{"compound": "BaY7Mo8F48", "space_group": "R-3", "method": "r2SCAN+U", "remark": "the magnetic order is undecided", "net magnetic moment [μB/atom]": 0.17}
{"compound": "P4Se4", "space_group": "P21/c", "method": "r2SCAN+rVV10", "net magnetic moment [μB/atom]": 0.00}
{"compound": "SC16 GaAs", "method": "r2SCAN", "net magnetic moment [μB/atom]": 0.00}
{"compound": "HfZrSb", "space_group": "I4/mmm", "method": "r2SCAN", "net magnetic moment [μB/atom]": 0.00}
{"compound": "spinel CdIn2O4", "method": "HSE06", "net magnetic moment [μB/atom]": 0.00}
{"compound": "SmCrGeO5", "space_group": "Pbam", "method": "r2SCAN+U", "remark": "4f moments left out", "net magnetic moment [μB/atom]": 0.00}
{"compound": "RbTaB2O6", "space_group": "Pmn21", "method": "HSE06+D3", "net magnetic moment [μB/atom]": 0.00}
{"compound": "NbNi2Se3", "space_group": "P2_1/m", "method": "r2SCAN+rVV10", "net magnetic moment [μB/atom]": 0.00}
{"compound": "Ga3AsSe3", "space_group": "Cm", "method": "r2SCAN+rVV10", "net magnetic moment [μB/atom]": 0.00}
{"compound": "Ca3Ni2Ge3", "space_group": "Cmcm", "method": "PBEsol", "net magnetic moment [μB/atom]": 0.00}
{"compound": "CdSiSb2", "space_group": "I-42d", "method": "HSE06+D3", "net magnetic moment [μB/atom]": 0.00}
{"compound": "ordered Mg0.8Cd0.2Se", "space_group": "Cmc2_1", "method": "r2SCAN+rVV10", "net magnetic moment [μB/atom]": 0.00}
{"compound": "La7Mo7O30", "space_group": "R-3", "method": "r2SCAN+U", "remark": "the magnetic order is undecided", "net magnetic moment [μB/atom]": 0.07}
{"compound": "CdGaSbSe", "space_group": "Pca2_1", "method": "r2SCAN+rVV10", "net magnetic moment [μB/atom]": 0.00}
{"compound": "β-Nb2N", "space_group": "P-31m", "method": "r2SCAN", "net magnetic moment [μB/atom]": 0.00}
{"compound": "HfTi3N4", "space_group": "Cmmm", "method": "PBEsol", "net magnetic moment [μB/atom]": 0.00}
{"compound": "Zr7GeMo16O64", "space_group": "C2/m", "method": "rev-vdW-DF2", "net magnetic moment [μB/atom]": 0.00}
{"compound": "SOF2", "space_group": "P2_1/c", "method": "r2SCAN+rVV10", "net magnetic moment [μB/atom]": 0.00}
{"compound": "SrAlGeH", "space_group": "P3m1", "method": "r2SCAN", "net magnetic moment [μB/atom]": 0.00}
{"compound": "Y3Tl5", "space_group": "Cmcm", "method": "r2SCAN", "net magnetic moment [μB/atom]": 0.00}
{"compound": "C15 HfFe2", "space_group": "Fd-3m", "method": "r2SCAN", "net magnetic moment [μB/atom]": 1.23, "expt.": "net moment 1.12 μB/atom (at 4.2 K)"}
{"compound": "Ta5Mo4Fe", "space_group": "R-3m", "method": "r2SCAN", "net magnetic moment [μB/atom]": 0.00}
{"compound": "La4AgO7", "space_group": "P-1", "method": "HSE06", "remark": "the magnetic order is undecided", "net magnetic moment [μB/atom]": 0.00}
{"compound": "MnCoRu14", "space_group": "P4/mmm", "method": "r2SCAN", "net magnetic moment [μB/atom]": 0.00}
{"compound": "Hg5Te4S", "space_group": "R3m", "method": "r2SCAN+rVV10", "net magnetic moment [μB/atom]": 0.00}
{"compound": "Na3Sr4Al5", "space_group": "P63/mmc", "method": "r2SCAN+rVV10", "net magnetic moment [μB/atom]": 0.00}
{"compound": "Fe13Ag3", "space_group": "P4/mmm", "method": "r2SCAN", "net magnetic moment [μB/atom]": 2.26}
{"compound": "La3Zn3Ge2SbO14", "space_group": "P321", "method": "r2SCAN", "net magnetic moment [μB/atom]": 0.00}
{"compound": "Mg2V2O7", "space_group": "C2/c", "method": "r2SCAN+rVV10", "net magnetic moment [μB/atom]": 0.00}
{"compound": "DyNi2As2", "space_group": "I4/mmm", "method": "PBEsol", "remark": "4f moments left out", "net magnetic moment [μB/atom]": 0.00}
{"compound": "CuNbS2", "space_group": "P6_3/mmc", "method": "r2SCAN", "net magnetic moment [μB/atom]": 0.00}
{"compound": "FeGaTeO6", "space_group": "P-31c", "method": "r2SCAN", "net magnetic moment [μB/atom]": 0.00}